Simulation summary

Crystal	Symmetry	System	Theory	Remark	Result	experiment
Sn₂SeSO₁₀	C2, No. 5	-	r2SCAN meta-GGA	-	mean distance from S to its 4 nearest neighbours 1.476 Å; mean distance from Se to its 4 nearest neighbours 1.650 Å	-
FrNa₂SbS₄	I-42m, No. 121	V_Sb⁰, 32-atom simulation cell, with respect to the elemental phases	N12	doubtful: it includes the strain energy of another functional's geometry	formation energy 4.2 eV	-
Yb3LuO4Cl4	Pm	-	r2SCAN-L	doubtful: it includes the strain energy of another functional's geometry	energy of mixing from YbOCl and LuOCl in the R-3m structure -0.119 meV/atom	-
Rh-Ga compound Rh₃Ga₄	R-3m, No. 166	V_Rh⁰ (14-fold site), 28-atom supercell	HISS	-	density of states within about 0.4 eV of the Fermi level 0.343 states/eV per atom	-
IrAlO₄ (iridium aluminum oxide)	Cmmm, No. 65	(100) slab, film thickness 12.4 Å	HSE06 hybrid DFT	doubtful: it includes the strain energy of another functional's geometry	surface energy 2.4 J/m²	-
Al5P3AsSb	R3m	Ge substituting for P (site 2 of 3), 1 in 12	HSE06 hybrid DFT	doubtful	calculated widest gap near the Fermi level 1.048 eV; net spin moment of the cell 0.000 μB; largest spin moment on one atom 0.000 μB	-
NaHf₂N₃ (sodium hafnium nitride)	P-3m1, No. 164	-	r2SCAN+SOC	-	calculated widest gap near the Fermi level 2.286 eV; calculated gap between filled and empty levels 2.286 eV	-
ferroelectric LiNbO₃	R3c, No. 161	Ni_Li, 1 of 8 replaced	SCAN+rVV10	doubtful: the moment doesn't fit the electron count, so bands are partly filled on this k-mesh	calculated widest gap near the Fermi level 2.718 eV; calculated gap between filled and empty levels 0.000 eV	undoped LiNbO3 (R3c): band gap 4.0 eV (approximate value)
LiTl₂TiCl₆ (lithium thallium titanium chloride)	P-3m1, No. 164	(10-10) slab, film thickness 17.8 Å	MS-PBEl	-	ionization potential 4.5 eV	-
ordered Hf₀.₅Zr₀.₅Zn	P4/mmm, No. 123	V_Hf⁰, 32-atom simulation cell, with respect to the elemental phases	HSE06 hybrid DFT	doubtful: it includes the strain energy of another functional's geometry	formation energy 2.0 eV	-
In3Zn2Ga10P15	P1	far pair	HSE06 hybrid DFT	doubtful: it includes the strain energy of another functional's geometry	interaction energy of the pair (negative for attraction) -0.025 eV	-
Zr-Ni-Au-Al compound ZrNiAuAl	P-6m2, No. 187	-	HSE06 hybrid DFT	-	density of states within about 0.4 eV of the Fermi level 0.340 states/eV per atom	-
Mg4Zn3O7	Imm2	N substituting for O (site 4 of 7), 7.14% N	LC-ωPBE	doubtful	calculated widest gap near the Fermi level 7.184 eV	-
ScTeS	Cmcm, No. 63	-	TM	-	density of states within about 0.4 eV of the Fermi level 0.290 states/eV per atom	-
V3GaN	Cmcm	-	r2SCAN meta-GGA	-	density 6.670 g/cm³; mean distance to the nearest neighbour 2.106 Å; lattice constant a 2.968 Å; lattice constant b 10.13 Å; lattice constant c 7.831 Å; mean distance from N to its 6 nearest neighbours 1.994 Å	-
Sc4GeTeSe2	P2/m	neutral Sc vacancy (next to 2 Ge, 3 Se and 1 Te), 32-atom cell, from the pure elements	SOGGA11	doubtful: it includes the strain energy of another functional's geometry	formation energy 3.0 eV	-
Y-Nb-Pd compound YNb₂Pd₉	P4/mmm, No. 123	W_Nb, 1 of 8 replaced	r2SCAN meta-GGA	-	density of states within about 0.4 eV of the Fermi level 0.873 states/eV per atom	-
La₂CrO₆ (lanthanum chromium oxide)	C2/c, No. 15	(001) slab, film thickness 12.0 Å	r2SCAN+rVV10	-	calculated smallest direct gap 2.009 eV	bulk La2CrO6 (C2/c): band gap 2.39 eV (powder, diffuse reflectance absorption edge)
Sc-Hf-Zr compound ScHf₂Zr₄	R-3m, No. 166	-	DFT (PBEsol)	-	density of states within about 0.2 eV of the Fermi level 1.097 states/eV per atom; shear modulus (Hill average) 39.20 GPa; Young's modulus (Hill average) 103.2 GPa; elastic constant C11 153.0 GPa; elastic constant C12 61.55 GPa; elastic constant C13 64.28 GPa	-
Mg-Sc-Pd compound MgSc₂Pd₃	P4/mmm, No. 123	V_Pd⁰ (next to 6 Pd and 8 Sc), 24-atom simulation cell, with respect to the elemental phases	HSE06 hybrid DFT	doubtful: it includes the strain energy of another functional's geometry	formation energy 2.5 eV	-
SrZn₂AlSi (strontium zinc aluminum silicide)	I4mm, No. 107	(100) slab, film thickness 10.6 Å	SG4	-	work function 3.5 eV	-
Ti₄GaAlN₂ (titanium gallium aluminum nitride)	P-6m2, No. 187	-	r2SCAN+D3(BJ)-ATM+SOC	-	density of states within about 0.2 eV of the Fermi level 0.426 states/eV per atom	-
Ta-W compound Ta₃W	-	thin film exposing the (110) face, thickness ≈ 9 Å, Mo substituted for the outermost W	DFT (PBEsol)	-	mean distance to the nearest neighbour 2.712 Å; height between the outermost atoms 6.815 Å; distance from a replaced site to the nearest atom of the rest of the film 2.678 Å	-
Ca-Ir-Zn compound Ca₂IrZn₆	P-3m1, No. 164	(0001) slab, film thickness 6.0 Å	r2SCAN meta-GGA	-	mean distance to the nearest neighbour 2.690 Å; distance between the film's outermost nuclei 4.015 Å; shortest distance between two atoms 2.581 Å	-